Computed values

formula	space group	system	functional	result	experiment
rhombohedral AgSCO$_3$F$_3$	#148	-	r²SCAN+D3(BJ)	lattice parameter a 5.192 Å; cell parameter along the c axis 32.69 Å; theoretical density 3.354 g/cm3; mean nearest-neighbour (NN) spacing 1.514 Å; average distance between Ag and its 6 nearest neighbours 2.480 Å	a = 5.312, c = 32.66 Å (100 K, diffraction)
cubic CoFeCrGe	#216	-	PET-OMat-S (machine-learned potential)	average volume per atom 12.1 Å3/atom	-
tetragonal InCsTe$_2$	#119	-	SG4	lowest ω$_{opt}$(Γ) (< 0 if imaginary) 45.80 cm-1	-
rhombohedral Pb$_3$Sn$_2$Se$_2$Te$_3$	#160	uniaxial [1-100] strain of -2.4%	r²SCAN	average volume per atom 31.3 Å3/atom	-
trigonal K$_5$RbP$_2$	#156	(0001) in-plane biaxial strain of +1.5%, no out-of-plane cell relaxation	PET-OMat-S+D3(BJ) (machine-learned potential)	energy difference ΔE with respect to the unstrained lattice 1.916 meV/atom; avg. in-plane stress (+ = tension) 0.567 GPa	-
tetragonal ZnAg$_2$SiTe$_4$	#121	-	PET-OMat-S (machine-learned potential)	average volume per atom 30.9 Å3/atom	-
WC	Cmcm	-	r²SCAN	calculated band gap 0.00 eV	WC (P-6m2): band gap = 0 eV (a metal, no gap)
SrGaPO	P3m1	-	B1WC	calculated smallest valence-to-conduction band gap at the same k-point 2.954 eV	-